Simulation summary

B2 ScZn (space group Pm-3m); r2SCAN; volume 18.5 Å³/atom [observed: volume 18.80 Å³/atom (diffraction)]
Ti₅TaC₃ (space group C2/m); r2SCAN; volume 13.3 Å³/atom
Zr₄NiZn (space group I422); r2SCAN; volume 19.1 Å³/atom
IrO3 (space group R-3c); PBEsol; volume 10.6 Å³/atom
La₂Ir₃Pb₅ (space group Ibam); r2SCAN; volume 24.7 Å³/atom
SrPd₂In₅ (space group Immm); r2SCAN; volume 23.6 Å³/atom
antiperovskite Mg₃AsN (space group Pm3̄m); r2SCAN; volume 14.8 Å³/atom
Tl4Au6Se5 (space group P-62c); r2SCAN; volume 28.0 Å³/atom
Zr₃WN₆ (space group Cmc2₁); r2SCAN+rVV10; volume 12.4 Å³/atom
Gd7Ir2Te2 (space group Imm2); r2SCAN+rVV10; volume 27.4 Å³/atom
SmRhBi (space group Pnma); r2SCAN; volume 23.1 Å³/atom
La5Ge4 (space group Pnma); r2SCAN+rVV10; volume 28.5 Å³/atom [observed: volume 28.46 Å³/atom (diffraction)]
ZrPd₂Cu (space group I4/mmm); r2SCAN; volume 15.5 Å³/atom
Sr2Cu3O5 (space group Cmmm); r2SCAN+U; volume 13.2 Å³/atom
CoS (space group F4̄3m); r2SCAN; volume 17.7 Å³/atom [observed: CoS (P63/mmc): volume 12.66 Å³/atom (diffraction)]
Ag₂CdSnTeSe₃ (space group Cm); r2SCAN+rVV10; volume 28.9 Å³/atom